When YHg [Pm-3m] is calculated with r2SCAN, the G is 31 GPa and the Young's modulus E is 82 GPa.
When NaCl-type scandium monosulfide is calculated with isotropic Eliashberg theory in r²SCAN, the superconducting critical temperature T_c (isotropic Migdal–Eliashberg, r2SCAN) is 8.2 K. In the lab, ScS (Fm-3m) shows a superconducting temperature of 4.8 K (by specific heat, on a polycrystal).